Computed values

| compound | symmetry | case | method | remark | result | observed |
|---|---|---|---|---|---|---|
| Ga$_{4}$Tl$_{4}$S$_{3}$Se$_{5}$ | P3m1 | - | PBE+D3(BJ) | - | average volume per atom 26.3 Å3/atom | - |
| TiMg$_{2}$SiO$_{6}$ | R3 | - | SevenNet-0 (machine-learned potential) | - | second-order elastic constant C$_{44}$ 70.99 GPa; isotropic Poisson ratio (VRH) 0.287; polycrystalline P-wave velocity 8.635 km/s; S-wave velocity of the polycrystalline material 4.718 km/s; θ$_{D}$ from elastic constants 732.5 K | - |
| rhombohedral TiBaO$_{3}$ | - | -0.8% biaxial strain parallel to (10-10) | WC | doubtful | reciprocal of the direction-averaged inverse hole effective mass 1.157 m_e | - |
| ordered AlSe$_{0.5}$S$_{0.5}$ | P-6m2 | under biaxial strain of +1.6% in the (0001) plane, other dimensions fixed | PBE+D3(BJ) | without LO-TO splitting | highest optical phonon frequency at Γ 473 cm^-1 | - |
| ZrO$_{2}$ | C2/m | - | DFT (PBEsol) | - | electron effective mass m* 2.32 m_e | - |
| ilmenite TiNiO$_{3}$ | R-3 | -2.4% [1-100] uniaxial strain | DFT (PBE) | doubtful | reciprocal of the direction-averaged inverse hole effective mass 1.726 m_e | - |
| NiCo$_{2}$Si$_{6}$ | I4/mmm | -1.2% biaxial strain parallel to (001) | r2SCAN meta-GGA | - | mean density of states in a window of roughly ±0.2 eV centred on E$_{F}$ 0.232 states/eV per atom; strain energy E$_{s}$ 2.730 meV/atom; mean in-plane stress σ$_{∥}$ (positive = tensile) -2.862 GPa | - |
| delafossite CoPtO$_{2}$ | - | - | vdW-DF | - | calculated band gap 0.00 eV | band gap = 0 eV (delafossite 3R, metallic, no gap) |